Computed values

We ran vdW-DF2 on Ta2Co2AlAs (I-42d) and found that its ΔHf is -0.42 eV/atom.

When SnCl2F (I4/mmm) is calculated with PBEsol+D3(BJ) (remark: doubtful: it includes the strain energy of another functional's geometry), the ΔHf is -1.46 eV/atom.

We ran DFT-HSE06 on PbSe2 (Pbcn) (remark: doubtful: it includes the strain energy of another functional's geometry) and found that its ΔHf is -0.31 eV/atom.

When MoReS4 (P-6m2) is calculated with rev-vdW-DF2, the ΔHf is -0.71 eV/atom.

When Y4AuZn (P4/mmm) is calculated with OFR2, the ΔHf is -0.39 eV/atom.

When Sr2Pd2Ag (C2/c) is calculated with DFT-r2SCAN, the ΔHf is -0.55 eV/atom.

We ran PET-OMat-S (machine-learned potential) on Hf4RuAlC2 (P-6m2) and found that its ΔHf is -0.65 eV/atom.

We ran DFT (LDA) on CaAgTeBr (R-3m) (remark: doubtful: it includes the strain energy of another functional's geometry) and found that its ΔHf is -1.31 eV/atom.

We ran DFT (LDA) on Mg2Hg2S3Te (Pmmm) (remark: doubtful: it includes the strain energy of another functional's geometry) and found that its ΔHf is -0.89 eV/atom.

When K2ZrTaC6 (Fm-3m) is calculated with DFT-PBEsol, the ΔHf is 1.60 eV/atom.

We ran DFT (LDA) on Ni7Mg (Fm-3m) (remark: doubtful: it includes the strain energy of another functional's geometry) and found that its ΔHf is -0.02 eV/atom.

When VZr2S3Se3 (R3) is calculated with r2SCAN+D3(BJ), the ΔHf is -1.41 eV/atom.

We ran DFT (LDA) on Zr2NbB4 (Immm) and found that its ΔHf is -0.84 eV/atom.

When Sn5C4O (R-3m) is calculated with r2SCAN+D3(BJ)-ATM, the ΔHf is 0.76 eV/atom.

When NaBiSTe (R3m) is calculated with DFT-HSE06, the ΔHf is -0.67 eV/atom.

When MoCr3Al2C2 (P3m1) is calculated with PET-OMat-S (machine-learned potential), the ΔHf is -0.20 eV/atom.

When SrPdNiAl5 (Imm2) is calculated with vdW-DF2 (remark: doubtful: it includes the strain energy of another functional's geometry), the ΔHf is -0.58 eV/atom.

We ran DFT-PBEsol on Gd3Co2Zn (P4/mmm) (remark: doubtful) and found that its ΔHf is -0.18 eV/atom.

We ran RPA@r2SCAN on Ta2CrRu (P4/mmm) and found that its ΔHf is -0.31 eV/atom.

We ran DFT-PBEsol on CsNa2VO4 (I-42m) and found that its ΔHf is -2.20 eV/atom.

When Ag8Cu (P-3m1) is calculated with DFT-r2SCAN, the ΔHf is 0.04 eV/atom.

We ran PET-OMat-S (machine-learned potential) on kesterite-type Cu2ZnSnS4 and found that its ΔHf is -0.47 eV/atom. In experiments on it, the formation enthalpy is -468 kJ/mol (at 298 K, by reaction calorimetry from simple sulphides).

We ran DFT-PBEsol on LuTaN2O (P21/c) and found that its ΔHf is -2.03 eV/atom.

When Zr2MoAg (P4/mmm) is calculated with DFT-HSE06 (remark: doubtful: it includes the strain energy of another functional's geometry), the ΔHf is -0.08 eV/atom.